DFT results

Formula  Space group  Case  Method  Remark  Result  lab value
Na2YCuI5Br  P1  -  DFT (PBEsol)  without LO-TO splitting  top zone-centre optical mode 195 cm^-1  -
AuSrSi  P6₃/mmc  -  HISS  without LO-TO splitting  top zone-centre optical mode 290 cm^-1  -
chalcopyrite AlAgS₂  -  +1% axial strain in the [001] direction  hybrid DFT (HSE06)  -  calculated min. direct gap 3.169 eV  unstrained AlAgS2 (I-42d): band gap = 3.13 eV (single crystal, room-temperature gap)
Pb2HgSnSe4  R-3m  -  hybrid DFT (HSE06)  -  calculated min. direct gap 0.556 eV  -
BiTlS₂  R3̄m  at a pressure of 0.5 GPa  WC  -  calculated min. direct gap 0.339 eV  BiTlS2 (R-3m) at ambient pressure: band gap = 0.4 eV
Si₂CGe  P4̄m2  -  hybrid DFT (HSE06)  -  DOS within ~0.2 eV of E_F 0.077 states/eV per atom  -
Zn₂Pt  I4/mmm  lattice fixed to that of PtAu₂  SCAN  -  DOS within ~0.2 eV of E_F 0.294 states/eV per atom  -
Au₂K₆SeS₃  R3  -  DFT (PBEsol)  doubtful  harmonic mean of the directional hole effective masses 2.972 mₑ  -
SrPbAlNbO6  F-43m  -  hybrid DFT (HSE06)  -  density 7.147 g/cm3; average nearest-neighbor distance 2.096 angstrom; lattice parameter along the a axis 7.800 angstrom; average bond length from Sr to its 12 closest atoms 2.758 angstrom; average bond length from Pb to its 12 closest atoms 2.758 angstrom  -
BiAg₂Ni₃  P6̄m2  -  DFT (r2SCAN)  without LO-TO splitting  top zone-centre optical mode 246 cm^-1  -
CuAuGaBO4  I-4  -  MACE-MPA-0 (machine-learned potential)  without LO-TO splitting  top zone-centre optical mode 794 cm^-1  -
KB3S5  P1  -2.4% uniaxial strain along [010]  r2SCAN+D3(BJ)  -  E_strain 5.260 meV per atom; applied uniaxial stress (σ > 0 for tension) -3.522 GPa  -
Zn₃MgS₂Te₂  C2  +1.6% strain along [100], no Poisson relaxation  DFT (PBEsol)  -  calculated min. direct gap 1.583 eV  -
Ru₄SrBaP₄  Cmmm  -  MACE-MPA-0 (machine-learned potential)  -  isotropic shear modulus μ (Hill approximation) 46.36 GPa; VRH Young's modulus 120.5 GPa; maximum phonon frequency at Γ (simulation cell) 385.3 cm^-1; ΔE_mix vs. I4/mmm BaRu₂P₂ and I4/mmm SrRu₂P₂ 10.77 meV per atom; ν_VRH 0.299; isotropic aggregate V_P 5.017 km/s  -
SnZnSe2  P63mc  -  rVV10  -  ΔH_f -0.4 eV/atom  -
PdNiVTi₅  Pmm2  -  hybrid DFT (HSE06)  without LO-TO splitting  top zone-centre optical mode 317 cm^-1  -